First-principles data

PBEsol run on Ru₂YSi₂ (100) (I4/mmm), 8.3 Å film finished: N(E) within ~0.2 eV of E_F = 0.707 states/eV per atom
r²SCAN run on Pd₄Se (001) (P4̄2₁c), 5.6 Å film finished: N(E) within ~0.2 eV of E_F = 0.778 states/eV per atom
PBEsol run on hcp nickel finished: N(E) within ~0.2 eV of E_F = 1.973 states/eV per atom, Fermi velocity averaged over the Fermi surface = 2.158 10⁵ m/s, spin polarization near the Fermi level = -82.91 %, maximum atom-resolved spin moment = 0.612 μ_B; vs measured: Ni (Fm-3m): ordered moment 0.6 μB (for Ni, reduced to saturation at 0 K)
LDA run on Mo (molybdenum), slab cut parallel to the (001) plane, about 8 Å thick, with Au for the outermost Mo finished: N(E) within ~0.2 eV of E_F = 0.951 states/eV per atom
PBEsol run on Al₂Ru (101̄0) (P3̄m1), 19.8 Å film finished: N(E) within ~0.2 eV of E_F = 0.600 states/eV per atom
PBEsol run on Al₆NiCoRu (112̄0) (P3m1), 6.0 Å film (remark: doubtful) finished: N(E) within ~0.2 eV of E_F = 0.534 states/eV per atom
LDA run on Pt₃Se₄Te₂ (P3m1) finished: N(E) within ~0.2 eV of E_F = 0.327 states/eV per atom
LDA run on Au₄Ti (110) (I4/m), 13.7 Å film finished: N(E) within ~0.2 eV of E_F = 0.555 states/eV per atom
PBEsol run on AlSc₂As₃ (001) (Immm), 11.5 Å film (remark: doubtful) finished: N(E) within ~0.2 eV of E_F = 0.116 states/eV per atom
r²SCAN run on Mo₂TiS₄ (C2/m) finished: N(E) within ~0.2 eV of E_F = 0.647 states/eV per atom
PW91 run on CuAs₂ (Pnnm) finished: N(E) within ~0.2 eV of E_F = 0.429 states/eV per atom
PBE run on rutile iridium oxide (100), 9.1 Å film finished: N(E) within ~0.2 eV of E_F = 0.782 states/eV per atom